First-principles data

Task: estimate the DFT (r2SCAN) result for GaInSSe (R3m, no. 160).
Answer: min. optical phonon freq. at Γ (imag. as negative) -37.40 cm⁻¹

Q: What does hybrid DFT (HSE06) give for SrMn<sub>2</sub>Sb<sub>2</sub> (P-3m1, no. 164) (-2% biaxial strain in the (0001) plane) (remark: not the ground state; doubtful: it relaxed to a cell whose proportions differ from the given one's by over 8%; without LO-TO splitting)?
A: The highest phonon wavenumber at q = 0 (without LO–TO splitting) is 185 cm⁻¹.

Q: What does PET-OMAD-S (machine-learned potential) give for RbRhS<sub>2</sub> (P-3m1, no. 164)?
A: The min. optical phonon freq. at Γ (imag. as negative) is 73.33 cm⁻¹.

Task: estimate the DFT (r2SCAN) result for MgZnO<sub>2</sub> (Pmmn, no. 59) (-1.5% biaxial strain in the (100) plane).
Answer: theoretical direct band gap 3.858 eV
In experiments on MgZnO2 (alloy, P63mc), the band gap is 4.5 eV (film).

Q: What does DFT-PBEsol give for HfNb<sub>2</sub>AlC<sub>4</sub> (Pmmm, no. 47) (remark: without LO-TO splitting)?
A: The highest phonon wavenumber at q = 0 (without LO–TO splitting) is 696 cm⁻¹.

Q: What does DFT-PBEsol give for Zr<sub>2</sub>MoPt (Fm-3m, no. 225)?
A: The average volume per atom is 17.8 Å^3/atom.

Task: estimate the r2SCAN+rVV10 result for Pb<sub>3</sub>SnSe<sub>3</sub>Te (R3m, no. 160) (-3% biaxial strain in the (0001) plane).
Answer: average volume per atom 28.8 Å^3/atom

Q: What does HISS give for EuZn<sub>2</sub>GaSi (I4mm, no. 107) (remark: without LO-TO splitting)?
A: The highest phonon wavenumber at q = 0 (without LO–TO splitting) is 339 cm⁻¹.

Q: What does hybrid DFT (HSE06) give for MgSnBr<sub>6</sub> (R-3, no. 148) (+3% biaxial strain in the (0001) plane, other dimensions held)?
A: The theoretical band gap is 2.22 eV.

Task: estimate the hybrid DFT (HSE06) result for BaCoNiP<sub>2</sub> (I-4m2, no. 119) (remark: without LO-TO splitting).
Answer: highest phonon wavenumber at q = 0 (without LO–TO splitting) 337 cm⁻¹

Q: What does hybrid DFT (HSE06) give for MoPt<sub>2</sub>Ni<sub>2</sub> (C2/m, no. 12)?
A: The E<sub>f</sub> is -0.16 eV/atom.

Task: estimate the r2SCAN+rVV10 result for Pb<sub>2</sub>GeSiSe<sub>8</sub> (C2/m, no. 12).
Answer: E<sub>f</sub> -0.19 eV/atom

Q: What does DFT-PBEsol give for SrMgZn2Ga (Imm2)?
A: The v<sub>L</sub> (polycrystal) is 4.037 km/s, the transverse sound velocity v<sub>t</sub> of the polycrystalline aggregate is 2.174 km/s and the θ<sub>D</sub> from the mean sound velocity is 260.6 K.

Task: estimate the DFT (r2SCAN) result for In<sub>6</sub>As<sub>5</sub>N (P31m, no. 157).
Answer: E<sub>f</sub> -0.28 eV/atom

Q: What does PBEsol+SOC give for Na2AuH5 (I4mm)?
A: The harmonic mean of the directional hole effective masses is 0.573 m_e.

Q: What does AK13 give for Ruddlesden–Popper Sr<sub>3</sub>Ti<sub>2</sub>O<sub>7</sub> (I4/mmm, no. 139) (-1.6% biaxial strain in the (001) plane)?
A: The theoretical direct band gap is 2.672 eV.